DFT results

Task: estimate the r²SCAN+D3(BJ)-ATM result for rhombohedral ordered Cd0.25Zn0.75S [R3m, no. 160] (external pressure of 1.5 GPa).
Answer: ε∞ (isotropic average) 5.458, long-wavelength index of refraction (isotropic average) 2.336 and refractive index difference ne − no 0.044

Q: What does GGA-PBEsol give for monoclinic CaLaAgS3 [P21/m, no. 11] (remark: doubtful)?
A: The ε∞ (isotropic average) is 7.065, the Tr(κL)/3 at 300 K is 1.796 W/(m·K), the mean phonon thermal conductivity κph at 300 K, excluding phonon-isotope scattering is 1.801 W/(m·K) and the long-wavelength index of refraction (isotropic average) is 2.658.

Q: What does GGA-PBEsol give for Cs2AgAs [Cmcm] (remark: doubtful)?
A: The ε∞ (isotropic average) is 7.362 and the long-wavelength index of refraction (isotropic average) is 2.713.

Task: estimate the AM05 result for cubic BAs (external pressure of 3 GPa).
Answer: ε∞ (isotropic average) 9.722, long-wavelength index of refraction (isotropic average) 3.118 and refractive index difference ne − no 0.000
In experiments on BAs (F-43m) at ambient pressure, the refractive index is 3.29 (at 657 nm, Fabry-Perot interference).

Q: What does GGA-PBEsol give for tetragonal KLiMg2As2 [P4mm, no. 99] (remark: doubtful)?
A: The ε∞ (isotropic average) is 7.685 and the long-wavelength index of refraction (isotropic average) is 2.772.

Q: What does HLE16 give for monoclinic Ca2MgN2 [Cc, no. 9]?
A: The ε∞ (isotropic average) is 5.451 and the long-wavelength index of refraction (isotropic average) is 2.335.

Q: What does GGA-PBEsol give for trigonal NaLuPoTe [P3m1, no. 156] (3/3 SL)?
A: The ε∞ (isotropic average) is 8.691 and the long-wavelength index of refraction (isotropic average) is 2.948.

Task: estimate the r²SCAN result for monoclinic BeCd2Te3 [Cc, no. 9].
Answer: ε∞ (isotropic average) 7.445 and long-wavelength index of refraction (isotropic average) 2.729

Q: What does r²SCAN+D3(BJ) give for monoclinic ScPS2Se2 [C2, no. 5] (remark: doubtful)?
A: The ε∞ (isotropic average) is 6.723 and the long-wavelength index of refraction (isotropic average) is 2.593.

Q: What does GGA-PBEsol give for Ca2OsO6 [P-3] (remark: doubtful: two programs disagree under PBEsol)?
A: The ε∞ (isotropic average) is 8.429 and the long-wavelength index of refraction (isotropic average) is 2.903.

Task: estimate the GGA-PBEsol result for Rb2MgGeTe4 [I-42m] (remark: doubtful).
Answer: ε∞ (isotropic average) 7.059 and long-wavelength index of refraction (isotropic average) 2.657

Task: estimate the r²SCAN+D4 result for triclinic Bi4O7 [P-1, no. 2] (+3% biaxial strain parallel to (100), zero out-of-plane strain).
Answer: ε∞ (isotropic average) 5.939 and long-wavelength index of refraction (isotropic average) 2.437